Computed values

At the revTPSS level, sphalerite-type CdTe (remark: without LO-TO splitting) shows a top optical phonon of 132 cm-1. As measured, it has a highest zone-centre phonon of 141 cm⁻¹ (Raman scattering).

According to PBE, double perovskite Ba2MgO6W (remark: without LO-TO splitting) has a top optical phonon of 778 cm-1. As measured, it has a highest zone-centre phonon of 812 cm⁻¹ (powder, Raman).

According to HSE06, corundum-type Mg4Ta2O9 (P-3c1) (remark: without LO-TO splitting) has a top optical phonon of 830 cm-1. As measured, it has a highest zone-centre phonon of 823 cm⁻¹ (powder, 84 K, Raman scattering).

According to HSE06, delafossite CuLaO2 (#166) (remark: without LO-TO splitting) has a top optical phonon of 642 cm-1. In the lab, it shows a highest zone-centre phonon of 652 cm⁻¹ (3-layer polytype, powder, Raman).

At the LDA level, 2H-Se2W (#194) (remark: without LO-TO splitting) shows a top optical phonon of 310 cm-1. As measured, Se2W (P63/mmc) has a highest zone-centre phonon of 310 cm⁻¹ (resonant Raman scattering).

According to PET-MAD, harmonic, on a structure that the potential relaxed and DFT didn't, rock-salt NaF (Fm-3m) (remark: without LO-TO splitting) has a top optical phonon of 270 cm-1. Experimentally, it has a highest zone-centre phonon of 250.5 cm⁻¹.

At the PET-OMat, harmonic, on a structure that the potential relaxed and DFT didn't level, Ba3V2O8 (R-3m) (remark: without LO-TO splitting) shows a top optical phonon of 837 cm-1.

At the rev-vdW-DF2 level, cubic O7P2Si (#205) (remark: without LO-TO splitting) shows a top optical phonon of 1313 cm-1. Experimentally, it has a highest zone-centre phonon of 1234 cm⁻¹ (cubic, polycrystal, Ag mode, Raman spectroscopy).

According to rev-vdW-DF2, CaO4W (#88) (remark: without LO-TO splitting) has a top optical phonon of 899 cm-1. As measured, it has a highest zone-centre phonon of 910 cm⁻¹ (spontaneous Raman).

According to LDA, β-MnS (F-43m) (remark: without LO-TO splitting) has a top optical phonon of 464 cm-1. In experiments on MnS (rock salt, Fm-3m), the highest zone-centre phonon is 185 cm⁻¹ (infrared reflectance).

At the r²SCAN0 level, ZrSiS (P4/nmm) (remark: without LO-TO splitting) shows a top optical phonon of 352 cm-1. Experiment gives it a highest zone-centre phonon of 347 cm⁻¹ (tetragonal PbFCl-type, single crystal, 300 K, Raman spectroscopy).

At the PET-OMat, harmonic, on a structure that the potential relaxed and DFT didn't level, 3R-CuInO2 (remark: without LO-TO splitting) shows a top optical phonon of 627 cm-1. Experiment gives CuInO2 (R-3m) a highest zone-centre phonon of 678 cm⁻¹ (3-layer polytype, powder, Raman).

According to r²SCANh, rock-salt SeSr (remark: without LO-TO splitting) has a top optical phonon of 137 cm-1. Measurements on it find a zone-centre TO phonon of 141 cm⁻¹.

At the PBE+U level, delafossite CuFeO2 (#166) (remark: without LO-TO splitting) shows a top optical phonon of 639 cm-1. Experimentally, it has a highest zone-centre phonon of 692 cm⁻¹ (delafossite 3R rhombohedral, single crystal, 300 K, polarized micro-Raman).

According to PBE, spinel Cr2S4Zn (remark: without LO-TO splitting) has a top optical phonon of 371 cm-1.

At the PBE0 level, chalcopyrite AgGaTe2 (remark: without LO-TO splitting) shows a top optical phonon of 205 cm-1.

At the LDA level, AsCNb2 MAX phase (remark: without LO-TO splitting) shows a top optical phonon of 637 cm-1.

According to BLYP, orthorhombic PdSe2 (remark: it relaxed far from the starting structure; without LO-TO splitting) has a top optical phonon of 239 cm-1. Experimentally, PdSe2 (Pbca) has a highest zone-centre phonon of 271.5 cm⁻¹ (orthorhombic puckered pentagonal layered, 300 K, Raman).

According to PET-OMAD, harmonic, on a structure that the potential relaxed and DFT didn't, rock-salt MgO (remark: without LO-TO splitting) has a top optical phonon of 400 cm-1. In the lab, it shows a highest zone-centre phonon of 396 cm⁻¹ (rocksalt, single crystal, 300 K, infrared spectroscopic ellipsometry).

At the HSE06 level, TeYb (#225) (remark: without LO-TO splitting) shows a top optical phonon of 103 cm-1. As measured, TeYb (Fm-3m) has a zone-centre TO phonon of 98 cm⁻¹ (IR).

According to PET-OMAD, harmonic, on a structure that the potential relaxed and DFT didn't, orthorhombic Sb2Se3 (#62) (remark: without LO-TO splitting) has a top optical phonon of 211 cm-1. Experiment gives it a highest zone-centre phonon of 213 cm⁻¹ (at 300 K, by Raman spectroscopy, on a single crystal).

At the PBE+D3 level, Cr2O4Zn (#227) (remark: without LO-TO splitting) shows a top optical phonon of 662 cm-1. In the lab, it shows a highest zone-centre phonon of 688 cm⁻¹ (cubic spinel, single crystal, 300 K, Raman scattering).

At the HSEsol level, rock-salt BrK (#225) (remark: without LO-TO splitting) shows a top optical phonon of 114 cm-1. Experimentally, BrK (Fm-3m) has a highest zone-centre phonon of 115 cm⁻¹ (film, far-infrared transmission).

According to revTPSS, rock-salt IRb (remark: without LO-TO splitting) has a top optical phonon of 66 cm-1. When IRb (Fm-3m) is measured, the highest zone-centre phonon is 76 cm⁻¹ (film, far-infrared transmission).